optB88-vdW gives substitutional magnesium on the indium site (site 3 of 4) in Ga₄In₄P₇As [Cm, No. 8] (12.5% Mg-doped) a calculated max. energy gap near EF of 0.618 eV and a calculated HOMO-LUMO energy gap ΔEHL of 0.000 eV.

DD-r2SCANH gives P substituting for N (site 2 of 2) in beta-Ge3N4 [P63/m] (1 in 24) a calculated max. energy gap near EF of 2.660 eV and a calculated HOMO-LUMO energy gap ΔEHL of 2.660 eV.

r2SCAN+rVV10 gives the neutral cesium vacancy in Cs₂GeAs₂ [Ibam, No. 72] (periodic cell with 30 atoms) (remark: doubtful: the moment doesn't fit the electron count, so bands are partly filled on this k-mesh) a calculated max. energy gap near EF of 1.143 eV and a calculated HOMO-LUMO energy gap ΔEHL of 0.000 eV.

HSE06 predicts that Br substituting for Se (site 1 of 3) in Pb6S2Se3Te [P3m1] (1 in 12) has a calculated max. energy gap near EF of 0.754 eV and a calculated HOMO-LUMO energy gap ΔEHL of 0.000 eV.

HSE12s gives substitutional tin on the iron site in FeAgF₄ [Cmcm, No. 63] (1 in every 6 substituted) (remark: not the ground state) a calculated max. energy gap near EF of 2.062 eV, a calculated HOMO-LUMO energy gap ΔEHL of 1.818 eV, a total magnetic moment per cell of 24 Bohr magnetons and a maximum site-projected spin moment of 4.323 Bohr magnetons.

GW (G₀W₀@r2SCAN) gives neutral antisite manganese on the arsenic sublattice (site 2 of 2) in HfMnAs₂O₈ [I-4m2, No. 119] (periodic cell with 36 atoms) (remark: not the ground state; doubtful) a calculated max. energy gap near EF of 2.118 eV.

Measurements on InSe (P-6m2) find a band gap of 1.31 eV (4 K, near-band-edge photoluminescence peak). HSE06 predicts that ε-InSe has a calculated max. energy gap near EF of 1.171 eV and a calculated HOMO-LUMO energy gap ΔEHL of 1.171 eV.

Measurements on undoped ZrSiO4 (I41/amd) find a band gap of 7.1 eV (estimate from synchrotron-excited luminescence spectra). HSE06 predicts that substitutional ruthenium on the zirconium site in scheelite-type ZrSiO₄ (1 in every 4 substituted) (remark: doubtful) has a calculated max. energy gap near EF of 2.178 eV.

When Al2SiO5 (P-1) is measured, the band gap is 9.4 eV (kyanite, 300 K, normal-incidence specular reflectance). LDA gives kyanite (Al₂SiO₅) a calculated max. energy gap near EF of 5.729 eV and a calculated HOMO-LUMO energy gap ΔEHL of 5.729 eV.

HSE06 predicts that Zn₂Tl₁₂Ba₇S₁₄ [P1, No. 1] (middle impurity pair) has a calculated max. energy gap near EF of 1.615 eV and a calculated HOMO-LUMO energy gap ΔEHL of 1.615 eV.

HSE12s predicts that Sn substituting for Sb in a sheet of BiSbSeTe2 (1 in 7) has a calculated max. energy gap near EF of 0.495 eV, a total magnetic moment per cell of 1 Bohr magnetons and a maximum site-projected spin moment of 0.173 Bohr magnetons.

PBEsol gives substitutional bismuth on the selenium site (site 1 of 2) in CdBeSe₂ [Pna2₁, No. 33] (1 in every 16 substituted) a calculated max. energy gap near EF of 0.975 eV and a calculated HOMO-LUMO energy gap ΔEHL of 0.035 eV.